orthorhombic anhydrous sodium sulfate (Na2SO4) (Cmcm, orthorhombic) / r²SCAN / mean atomic volume 12 Å³ per atom [experiment: volume = 12.57 Å³/atom (diffraction)]
tetragonal Sr2TiGeO6 (P4/mmm, tetragonal) / r²SCAN / mean atomic volume 11 Å³ per atom
Na2S2 (Cmce) / r²SCAN / mean atomic volume 23 Å³ per atom [experiment: Na2S2 (R-3m): volume = 26.23 Å³/atom (diffraction)]
KBaP (P-62m) / r2SCAN+rVV10 / mean atomic volume 32 Å³ per atom
tetragonal NaSbN2 (I-42d, tetragonal), ISPIN = 1 / r²SCAN / mean atomic volume 15 Å³ per atom
LiYAu2P2 (P-3m1) / r²SCAN / mean atomic volume 18 Å³ per atom
SrLaNi4P4 (P4/nmm) / r²SCAN / mean atomic volume 16 Å³ per atom
rhombohedral Li2GeWO6 (R3, rhombohedral) / r²SCAN / mean atomic volume 9 Å³ per atom